Computed values

Compound & Space group & lab value & Method & Remark & Result \\
\hline
CeRu4Sb12 & Im-3 & - & HSE06+D3 & - & spin moment per Ce atom 1.03 μ_B \\
BaFe12O19 & P63/mmc & a = 5.9, c = 23.22 Å (M-type hexaferrite, powder, X-ray diffraction) & r2SCAN+D3 & D3 may have made this false & lattice parameter along the a axis 5.860 Å; c-axis lattice parameter 23.050 Å \\
8H hexagonal perovskite LiBa$_4$Ta$_3$O$_{12}$ & - & - & HSE06+D3 & - & optical permittivity ε$_{opt}$ 4.16 \\
CsTmCdTe$_3$ & Cmcm, No. 63 & a = 4.457, b = 16.824, c = 11.696 Å (293 K, diffraction, on the paper's own axes) & rVV10 & - & lattice parameter along the a axis 4.519 Å; lattice parameter b 16.717 Å; c-axis lattice parameter 11.852 Å \\